Li4SiGeO6 (No. 8) | rigid-ion Morse (force field) | volume per atom 11 Å³ per atom
CSi2 (No. 74) | PBE | volume per atom 13 Å³ per atom
rhombohedral GeTe | SCAN | volume per atom 27 Å³ per atom [lab value: GeTe (Fm-3m): volume 27.16 Å³/atom (diffraction)]
Al4HfZrC5 (No. 160) | PET-MAD-S 1.6 (machine-learned potential) | volume per atom 12 Å³ per atom
AlIn (No. 123) | PET-OMat-S (machine-learned potential) (remark: doubtful: it relaxed to a cell whose proportions differ from the given one's by over 8%) | volume per atom 22 Å³ per atom
SrPtSi (No. 198) | PBEsol | volume per atom 23 Å³ per atom
TiW3Al2C2 (No. 156) | PET-OMat-S (machine-learned potential) | volume per atom 13 Å³ per atom
GaAl3N4 (P3m1) | PBE | volume per atom 11 Å³ per atom
Mg3ZnO4 (No. 65) | SevenNet-l3i5 (machine-learned potential) | volume per atom 10 Å³ per atom
Ti2RuOs (No. 225) | PBEsol | volume per atom 14 Å³ per atom
Pb6S3SeTe2 (No. 12) | PET-MAD-S 1.6 (machine-learned potential) | volume per atom 30 Å³ per atom
BaHfO2 (No. 160) | LDA | volume per atom 19 Å³ per atom
Ge4TeSe3 (No. 160) | PBE | volume per atom 25 Å³ per atom
orthorhombic Cu2GeSe3 | PBE | volume per atom 22 Å³ per atom [lab value: Cu2GeSe3 (Cc): volume 21.48 Å³/atom (293 K, diffraction)]
β-TaNO | SevenNet-0 (machine-learned potential) | volume per atom 11 Å³ per atom [lab value: volume 10.76 Å³/atom (diffraction)]
Cu6BrCl5 (No. 157) | LDA | volume per atom 19 Å³ per atom
HfGeZrTiO8 (No. 3) | PBEsol | volume per atom 12 Å³ per atom
RhAl (No. 166) | MACE-MPA-0 (machine-learned potential) | volume per atom 14 Å³ per atom
Ga2PAs (No. 156) | revPBE | volume per atom 23 Å³ per atom
rock-salt PbSe | optB88-vdW | volume per atom 31 Å³ per atom [lab value: volume 28.67 Å³/atom (298 K, diffraction)]
AgAu (No. 194) | r2SCAN | volume per atom 17 Å³ per atom
In2GaAlAs4 (Pmm2) | PET-OMat-S (machine-learned potential) | volume per atom 27 Å³ per atom
hexagonal Pd2Ge | PET-OMat-S (machine-learned potential) | volume per atom 15 Å³ per atom
Sb4Te5Se (Cm) | PBEsol | volume per atom 31 Å³ per atom